{"formula": "Ba2TiSnO6", "sg": "P4/mmm", "case": "+3% biaxial strain parallel to (001)", "xc": "GGA-PBE", "calculated Eg [eV]": 1.3}
{"formula": "HfNbO4", "sg": "P-4m2", "case": "+2% biaxial strain in the (001) plane", "xc": "DFT-LDA", "remark": "doubtful: the average over energy may be far from the value at the Fermi level itself, and can even change the other way", "average DOS within approximately ±0.2 eV of the Fermi level [states/eV per atom]": 0.652}
{"formula": "Cd3STe2", "sg": "Cm", "case": "+1.2% biaxial strain parallel to (001)", "xc": "r²SCAN", "electron band mass [m_e]": 0.10}
{"formula": "W2MoSi6", "sg": "C222", "case": "+0.5% biaxial strain in the (100) plane", "xc": "GGA-PBEsol", "remark": "without LO-TO splitting", "highest-frequency Γ mode without LO–TO splitting [cm⁻¹]": 415}
{"formula": "Ti", "sg": "Im-3m", "xc": "GFN1-xTB (tight binding)", "average volume per atom [Å³/atom]": 18, "measured": "volume 17.68 Å³/atom (298 K, diffraction)"}
{"formula": "MoSeS", "sg": "P-6m2", "case": "+0.75% biaxial strain parallel to (0001)", "xc": "DFT-LDA", "electron band mass [m_e]": 0.69}
{"formula": "RbLaS2", "sg": "R-3m", "xc": "r²SCAN", "remark": "without LO-TO splitting", "highest-frequency Γ mode without LO–TO splitting [cm⁻¹]": 242}
{"formula": "CaMnTe2", "sg": "C2/m", "xc": "HSE03", "magnetization M [μB per atom]": 0.0}